Computed values

DFT (r2SCAN) run on La3AgAu2 intermetallic (P4/mmm) finished: electric field gradient Vzz at Au = -1.40 ×10²¹ V/m², Au-site field-gradient asymmetry parameter = 0.00, Au quadrupolar coupling magnitude = 18.6 MHz, highest nuclear quadrupole resonance frequency of gold = 9.28 MHz
DFT (r2SCAN) run on Y2PtCuAl4 intermetallic (Amm2) finished: electric field gradient Vzz at Pt = 16.0 ×10²¹ V/m², Pt-site field-gradient asymmetry parameter = 0.07
DFT (r2SCAN) run on Sc6Cu7Zn16 intermetallic (Fm-3m) finished: interstitial electron count per f.u. = 0.12
r²SCAN + spin-orbit coupling run on MnPt9In2 intermetallic (P4/mmm) finished: Mn orbital magnetic moment (spin quantization axis along c) = 0.029 μ_B, m_orb(Mn) for M ∥ a = 0.031 μ_B
r²SCAN+U+rVV10 shifted to the HSE06 gap run on Fe2RuI8 (iron ruthenium iodide) (C2/m) finished: photon energy at which the direct absorption coefficient reaches 10 μm⁻¹ = 1.91 eV, coefficient of direct absorption for 589 nm light = 6.5 per μm
r²SCAN+rVV10 run on KIrHCl6 (P1) finished: absolute value of the spin moment μS at the Ir site (SOC included) = 0.37 μ_B
r²SCAN+rVV10 run on Yb2Se3 (Fddd) finished: reflectance at the dip = 9 %
r²SCAN with HSE06 band edges run on K2LiGaF6 (Fm-3m), Ni on Li's site (remark: further charges may be stable) finished: charge-state transition level (2+/3+) referenced to the VBM = 1.00 eV, charge-state transition level (+/2+) referenced to the VBM = 1.58 eV
r²SCAN+rVV10 with HSE06 band edges run on Al2Se3 (aluminum selenide) (Cc), Mn at the Al position, 4a position (0.03, 0.25, 0.5), optimal growth conditions for forming this defect finished: formation energy for EF in the middle of the band gap = 0.20 eV
r²SCAN with HSE06 band edges run on Ba3(AsO4)2 (R-3m), As interstitial, Δμ at the growth limit of lowest defect ΔHf finished: formation energy in the +2 charge state with the Fermi level at the valence band maximum = -1.29 eV, formation energy in the +1 charge state with the Fermi level at the valence band maximum = 0.90 eV
DFT (r2SCAN) run on ZnO (P3m1) finished: polaron mass for holes = 3.2 mₑ
r²SCAN+rVV10 run on Na2Ce2US6 (sodium cerium uranium sulfide) (C2/m) finished: magnetization M = 0.4 μ_B/atom
r²SCAN + spin-orbit coupling run on CoNiPd6 intermetallic (P4/mmm) finished: Co orbital magnetic moment (spin quantization axis along c) = 0.090 μ_B
r²SCAN + spin-orbit coupling run on Cd5OS4 (I-4m2) (remark: The undoped crystal's own electrons and holes change the coefficient by 10 μV/K or more up to 10¹⁸ per cm³ at 900 K, and the second set's often at heavier doping and lower temperature too. Those values hang on the gap, and on giving electrons and holes the same relaxation time. r2SCAN usually makes a gap too narrow. HSE06 gives these bands a gap of 1.73 eV) finished: a-axis Seebeck coefficient αa (undoped, T = 600 K) = -732 μV/K, intrinsic c-axis thermopower at 600 K = -891 μV/K
r²SCAN + spin-orbit coupling run on MnPt2Cu5 (Pbam) finished: magnetic anisotropy constant K = 0.39 MJ/m³, E_MAE = 0.25 meV per magnetic atom
r²SCAN + spin-orbit coupling run on LaZrFe10 (Pmmm) finished: La orbital magnetic moment (spin quantization axis along c) = -0.016 μ_B, Zr orbital magnetic moment (spin quantization axis along c) = -0.021 μ_B, μ_orb of La (spins ∥ b) = -0.015 μ_B, μ_orb of Zr (spins ∥ b) = -0.022 μ_B
hybrid DFT (HSE06) run on Cu3SnF8 (copper tin fluoride) (C222) finished: calculated energy gap = 0.2 eV
DFT (r2SCAN) run on BaAu2ZnIn intermetallic (I-4m2), gold-197 Mössbauer spectra finished: ΔEQ(Au) = 1.56 mm/s, electric field gradient Vzz at Au = 13.6 ×10²¹ V/m², Au-site field-gradient asymmetry parameter = 0.72
DFT (r2SCAN) run on W5Sb4 (tungsten antimonide) (I4/m) finished: bulk modulus K = 92 GPa
DFT (r2SCAN) run on CdIn5Ga4 intermetallic (P4/mmm) finished: E_hull = 98 meV atom⁻¹
GW (G₀W₀@HSE06) run on Cu2BeGeTe4 (I-4) finished: calculated Eg (direct) = 1.26 eV
DFT (r2SCAN) run on Sr3Ag intermetallic (P4/mmm) finished: g(EF) = 0.55 per eV per atom
G₀W₀@r²SCAN run on BaAg2SnS4 (barium silver tin sulfide) (I222), based on the r2SCAN crystal structure finished: calculated energy gap = 1.7 eV [measured: optical gap 1.77 eV (at room temperature, by diffuse reflectance, on a polycrystalline sample)]
DFT (r2SCAN) run on YCu3O4 (Pm-3n) finished: θCW = 7.5 K